Compound, Space group, Case, Method, Remark, Result, experimental value
orthorhombic ordered Sn0.5Si0.5O2, "Cmmm, #65", +1% biaxial strain in the (001) plane, rigid-ion Morse (force field), -, strain energy E_s 2.996 meV per atom; avg. in-plane stress (+ = tension) 4.699 GPa, -
cubic NTi3Y, "Pm-3m, #221", -, PBEsol, -, heat of formation -0.59 eV/atom, -
Li2GeMoSe6, R-3, -, HSE06, -, calculated E_g 0.00 eV, -
trigonal ordered Ge0.75Si0.25, "P-3m1, #164", -, PET-MAD-S 1.6 (machine-learned potential), -, heat of formation 0.01 eV/atom, -
monoclinic ordered NbAs0.5P0.5, "Cm, #8", -, LDA, -, calculated E_g 0.00 eV, -
α-OPb, -, -0.5% biaxial strain in the (001) plane, LDA, -, frequency of the lowest Γ-point optical mode (negative values denote imaginary frequencies) 91.18 cm⁻¹, -
In3GaSe2S2, R3m, -, MACE-MPA-0+D3(BJ) (machine-learned potential), -, arithmetic mean of the Voigt and Reuss shear moduli 18.98 GPa; Young's modulus (Voigt–Reuss–Hill average) 47.60 GPa; elastic tensor component C11 77.42 GPa; elastic tensor component C12 29.85 GPa; elastic tensor component C13 10.49 GPa; elastic tensor component C33 48.36 GPa, -
tetragonal O6Pb2SnTi, "P4mm, #99", -, TPSS, -, harmonic average of the effective mass of holes over crystal directions 0.647 mₑ, -
hexagonal HfN2Nb, "P-6m2, #187", at 5 GPa, PBEsol, -, cell volume per atom 10.7 Å³/atom, -
rhombohedral ordered Si0.5Ge0.5, "R-3m, #166", -1% biaxial strain in the (0001) plane, GFN1-xTB (tight binding), without LO-TO splitting, maximum zone-center phonon frequency (no LO-TO splitting) 389 cm⁻¹, "Si0.5Ge0.5 (diamond-type random alloy, Fd-3m): highest zone-centre phonon = 490 cm⁻¹ (film, 300 K, Raman scattering)"
trigonal Hf3Se2TaTe6, "P3m1, #156", -, r²SCAN+rVV10, doubtful: it includes the strain energy of another functional's geometry, heat of formation -0.81 eV/atom, -
tetragonal GeTiZn2, "P4/mmm, #123", -, SevenNet-0 (machine-learned potential), -, frequency of the lowest Γ-point optical mode (negative values denote imaginary frequencies) 76.33 cm⁻¹, -
Mg4ZnCdO6, Pm, -1% biaxial strain in the (001) plane, r²SCAN, -, maximum distance from Mg to its first-shell neighbors 2.181 Å; lattice strain perpendicular to the (001) planes 0.560 %, -
orthorhombic ordered In0.75Ga0.25S, "Cmmm, #65", -, PBE, doubtful: it includes the strain energy of another functional's geometry, heat of formation -0.45 eV/atom, -
V2CO, P4/mmm, -, PBE, not the ground state, ρ 5.883 g/cc; mean NN distance 2.085 Å; a-axis lattice constant 2.948 Å; unit-cell parameter c 4.219 Å; average of the 6 shortest interatomic distances from the O site 2.093 Å, -
NaCl-type AsIn, -, -, MACE-MPA-0 (machine-learned potential), -, ΔE (vs. P4/mmm phase) -202.9 meV per atom, -
BCT-OZn, -, +2% uniaxial strain along [001], PBE, -, cell volume per atom 13.0 Å³/atom, "unstrained OZn (P63mc): volume = 11.90 Å³/atom (293 K, diffraction)"
W5GeSi9, Imm2, -3.6% uniaxial strain along [010], PBEsol, -, maximum distance from W to its first-shell neighbors 2.691 Å; ⟨ε_⊥⟩ 0.802 %, -
tetragonal MnO4Sr2, "I4/mmm, #139", +2% uniaxial strain along [110], PET-OMat-S (machine-learned potential), -, cell volume per atom 13.5 Å³/atom, unstrained MnO4Sr2 (I4/mmm): volume = 12.80 Å³/atom (diffraction)
hexagonal MoNi2, "P63/mmc, #194", -, RPBE, doubtful: it includes the strain energy of another functional's geometry, heat of formation 0.01 eV/atom, -
Cu2GaScO4, P-3m1, -, PBEsol, -, elastic tensor component C33 440.7 GPa; elastic tensor component C44 22.95 GPa; harmonic average of the effective mass of holes over crystal directions 1.300 mₑ, -
CaSnTi2O6, Pmm2, -, optB88-vdW, doubtful: it includes the strain energy of another functional's geometry, heat of formation -3.04 eV/atom, -
orthorhombic ordered In0.75Ga0.25Sb0.5P0.5, "Cmm2, #35", -, PBEsol, -, frequency of the lowest Γ-point optical mode (negative values denote imaginary frequencies) 45.49 cm⁻¹, -
ordered Hf0.5Zr0.5S2, -, "two-dimensional (2D) nanosheet, +2.4% uniaxial strain along a shortest lattice vector", LDA, -, harmonic average of the effective mass of holes over crystal directions 0.237 mₑ, -
trigonal ordered Ga0.5Al0.5As0.5Sb0.5, "P3m1, #156", at 1 GPa, PBE, -, calculated lowest direct band-gap energy E_dir 0.180 eV, -
cubic Al16Co7Sc6, "Fm-3m, #225", -, PBE, -, magnetization M 0.00 μ_B/atom, -
NiCu2Al3, P4/mmm, -, PET-OMat-S (machine-learned potential), -, heat of formation -0.35 eV/atom, -
monoclinic ordered Sn0.5Ge0.5, "C2/m, #12", +1.5% biaxial strain in the (010) plane, PET-OMat-S (machine-learned potential), -, strain energy E_s 3.213 meV per atom; avg. in-plane stress (+ = tension) 1.358 GPa, -
orthorhombic Bi2SnTe4, "Fmmm, #69", -, GFN1-xTB (tight binding), -, total-energy difference E − E(ordered I-4m2) 16.18 meV per atom, -
tetragonal BrClInTl, "P4mm, #99", -, PBE, doubtful, harmonic average of the effective mass of holes over crystal directions 0.274 mₑ, -
cubic KLaO6Ti2, "Fm-3m, #225", -, PET-MAD-S 1.6 (machine-learned potential), -, total-energy difference E − E(ordered Pmm2) 43.94 meV per atom, -
monoclinic Ag3P7Sn, "P21/m, #11", +2% biaxial strain in the (001) plane, PET-MAD-S 1.6 (machine-learned potential), -, cell volume per atom 20.8 Å³/atom, unstrained Ag3P7Sn (P21/m): volume = 19.82 Å³/atom (diffraction)